Simulation summary

We ran SG4 on Nb8Ni3Ru in C2/m and found that its atomic volume is 15 Å^3/atom.

We ran SevenNet-l3i5 (machine-learned potential) on Ni2La2GeAs in P-6m2 and found that its lowest zone-center optical phonon frequency (negative if imaginary) is 63.50 cm-1.

We ran r²SCAN on In4GaP3As2 in R3m (+3% uniaxial strain along [11-20]) and found that its elastic strain energy is 6.126 meV per atom and its uniaxial stress σ (positive in tension) is 2.508 GPa.

We ran rVV10 on chlorine in P2_1/c (remark: doubtful) and found that its a is 3.889 Å.

We ran PBEsol on La3KCs2Se6 in C2/m and found that its ⟨ε_∞⟩ is 5.427 and its static refractive index n(0) averaged over directions is 2.330.

We ran r²SCAN on PdKCsCl4 in Pmmm (+3% (001) biaxial strain) and found that its static dielectric constant is 5.

When RbCs4AuP2 in R-3m is calculated with PBEsol, the lowest zone-center optical phonon frequency (negative if imaginary) is 30.08 cm-1.

We ran N12 on OsBeSi in I4mm (remark: without LO-TO splitting) and found that its highest optical phonon frequency at Γ is 592 cm-1.

We ran PET-OMAD-S (machine-learned potential) on rubidium tellurite in P321 (+0.75% (0001) biaxial strain) and found that its elastic strain energy is 0.423 meV per atom and its mean in-plane stress σ_∥ (positive = tensile) is 0.392 GPa.

We ran HSE06+D3(BJ) on Pt2NbS3Se3 in P3m1 and found that its D(E) averaged from about 0.2 eV below to about 0.2 eV above E_F is 0.224 states/eV per atom.

When AlInAg2Se4 in I-4 is calculated with PBEsol, the atomic volume is 26 Å^3/atom.

We ran MACE-MPA-0 (machine-learned potential) on NbMoN in P4/nmm (+1% biaxial strain in the (001) plane) and found that its elastic strain energy is 3.630 meV per atom and its mean in-plane stress σ_∥ (positive = tensile) is 4.533 GPa.

When ZnCd2Se3 in Cmc2_1 is calculated with r²SCAN, the lowest zone-center optical phonon frequency (negative if imaginary) is 30.72 cm-1, the isotropic average of the lattice thermal conductivity tensor at room temperature is 4.433 W/(m·K) and the Tr(κ_L)/3 at room temperature with zero isotopic mass variance is 4.503 W/(m·K). In experiments on ZnCd2Se3 (alloy, P63mc), the thermal conductivity is 2.449 W/(m K) (295 K, photopyroelectric diffusivity and effusivity).

When CaCs2S2 in Ibam is calculated with HSE12, the atomic volume is 38 Å^3/atom.

We ran r²SCAN on InGa3BBi5 in R3m (same cell size and shape as InGa3BSb5) and found that its D(E) averaged from about 0.2 eV below to about 0.2 eV above E_F is 0.089 states/eV per atom.

When Cr3Ga in Fm-3m is calculated with PBEsol+DMFT, the maximum long-time d-shell magnetic moment in the paramagnetic phase is 0.950 μB, the maximum equal-time d-shell moment is 2.293 μB and the quasiparticle mass enhancement 1/Z is 1.960.

When Cd2MgSeTe2 in Imm2 is calculated with PBEsol, the effective mass of electrons is 0.09 mₑ.

When Cd2Mg2SeS3 in Pmm2 is calculated with r²SCAN, the ⟨ε_∞⟩ is 6.453 and the static refractive index n(0) averaged over directions is 2.540.

We ran PBEsol on Ga3Mg6SiGe2 in C2 and found that its B_0 is 58 GPa.

We ran non-SCC DFTB (tight binding) on moganite (silicon dioxide) (+3% biaxial strain in (100), no Poisson relaxation) (remark: doubtful) and found that its elastic strain energy is 2.525 meV per atom and its mean in-plane stress σ_∥ (positive = tensile) is 1.204 GPa.

When Mg2TeH2 in I4/mmm is calculated with PET-MAD-S 1.6 (machine-learned potential), the Voigt–Reuss–Hill shear modulus is 25.40 GPa, the VRH Young's modulus is 66.37 GPa, the second-order elastic constant C11 is 136.2 GPa, the second-order elastic constant C12 is 28.91 GPa, the second-order elastic constant C13 is 22.90 GPa and the second-order elastic constant C33 is 99.65 GPa.

When Ga3AsSb2 in Cmc2_1 is calculated with PBEsol (remark: without LO-TO splitting), the highest optical phonon frequency at Γ is 250 cm-1.

When FeMnBaP2 in I-4m2 is calculated with rev-vdW-DF2 (remark: doubtful), the magnetic moment per atom is 0.2 μ_B/atom.

When FeVSb in P6_3/mmc (uniaxially strained by -1.5% along [1-100]) is calculated with PBEsol, the a is 4.299 Å, the cell length c is 5.207 Å, the theoretical density is 8.999 g cm⁻³, the average nearest-neighbor distance is 2.525 Å, the shortest Sb–X distance (X in the first shell) is 2.486 Å and the longest Sb bond length in the first coordination shell is 2.825 Å.

We ran HSE06 on cadmium nitride in C2/m and found that its D(E) averaged from about 0.4 eV below to about 0.4 eV above E_F is 0.047 states/eV per atom.

We ran LDA on Ir3Fe in P4/mmm (+3.6% biaxial strain in (110), no Poisson relaxation) and found that its D(E) averaged from about 0.4 eV below to about 0.4 eV above E_F is 1.163 states/eV per atom and its maximum local spin moment is 2.615 μB.

We ran PET-OMAD-S (machine-learned potential) on W4TaMo in Cmmm and found that its lowest zone-center optical phonon frequency (negative if imaginary) is 140.6 cm-1.

When Au5LaF8 in I-4m2 (same cell size and shape as LaAg5F8) is calculated with HSE06, the average nearest-neighbor distance is 2.226 Å and the average Au-site bond length (4 nearest neighbors) is 2.434 Å.

When PdV2 in P4/nmm is calculated with PBEsol, the lowest zone-center optical phonon frequency (negative if imaginary) is 87.96 cm-1.

We ran r²SCAN on SnZrF6 in R-3 (remark: without LO-TO splitting) and found that its highest optical phonon frequency at Γ is 605 cm-1.

When Al3CuN2S2 in P-4m2 is calculated with PBEsol (remark: doubtful), the static dielectric constant is 10.

We ran r²SCAN on AuCs5O2Se in P4/mmm and found that its a is 5.899 Å, its cell length c is 9.699 Å, its theoretical density is 4.784 g cm⁻³, its average nearest-neighbor distance is 2.734 Å and its mean nearest-neighbour (NN) separation for oxygen is 2.003 Å.